Calculated properties

* L12 LaSn3: PBE resistivity times mean free path, ρλ (mean over directions) 9.861 10⁻¹⁶ Ω m², Poisson's ratio (Hill average) 0.287, longitudinal speed of sound in a polycrystal 3.529 km/s, transverse speed of sound in a polycrystal 1.930 km/s, elastic Debye temperature 211.3 K [measured: Debye temperature 205 K (calorimetric, experimental value quoted from Bucher et al.)]
* CoCu3 (space group Pmm2): PBEsol resistivity times mean free path, ρλ (mean over directions) 7.448 10⁻¹⁶ Ω m², Poisson's ratio (Hill average) 0.336, longitudinal speed of sound in a polycrystal 5.348 km/s, transverse speed of sound in a polycrystal 2.657 km/s, elastic Debye temperature 397.8 K
* VNb2CN2 (space group P-3m1): PBE resistivity times mean free path, ρλ (mean over directions) 6.884 10⁻¹⁶ Ω m², resistivity times mean free path, ρλ (in the basal plane) 6.671 10⁻¹⁶ Ω m², resistivity times mean free path, ρλ (along c) 7.353 10⁻¹⁶ Ω m²
* NiCo2Al3 (space group P-3m1): PBE resistivity times mean free path, ρλ (mean over directions) 11.80 10⁻¹⁶ Ω m², resistivity times mean free path, ρλ (in the basal plane) 11.84 10⁻¹⁶ Ω m², resistivity times mean free path, ρλ (along c) 11.71 10⁻¹⁶ Ω m²
* Cu2Co3 (space group P-3m1), on the lattice of Cu2Al3: PBE resistivity times mean free path, ρλ (mean over directions) 10.74 10⁻¹⁶ Ω m², resistivity times mean free path, ρλ (in the basal plane) 10.55 10⁻¹⁶ Ω m², resistivity times mean free path, ρλ (along c) 11.15 10⁻¹⁶ Ω m²
* PtTe2 (space group P-3m1): PBE+D3(BJ) resistivity times mean free path, ρλ (mean over directions) 15.43 10⁻¹⁶ Ω m², resistivity times mean free path, ρλ (in the basal plane) 14.74 10⁻¹⁶ Ω m², resistivity times mean free path, ρλ (along c) 17.02 10⁻¹⁶ Ω m², Poisson's ratio (Hill average) 0.256, longitudinal speed of sound in a polycrystal 3.539 km/s, transverse speed of sound in a polycrystal 2.027 km/s
* NbMo (space group Pm-3m): PBEsol resistivity times mean free path, ρλ (mean over directions) 6.463 10⁻¹⁶ Ω m²
* HfNbC2 (space group P4/mmm): PBE resistivity times mean free path, ρλ (mean over directions) 9.984 10⁻¹⁶ Ω m², resistivity times mean free path, ρλ (in the basal plane) 10.58 10⁻¹⁶ Ω m², resistivity times mean free path, ρλ (along c) 8.976 10⁻¹⁶ Ω m², Poisson's ratio (Hill average) 0.201, longitudinal speed of sound in a polycrystal 7.239 km/s, transverse speed of sound in a polycrystal 4.428 km/s
* PdFe2Co (space group P-6m2): PBE resistivity times mean free path, ρλ (mean over directions) 7.590 10⁻¹⁶ Ω m², resistivity times mean free path, ρλ (in the basal plane) 6.176 10⁻¹⁶ Ω m², resistivity times mean free path, ρλ (along c) 14.00 10⁻¹⁶ Ω m²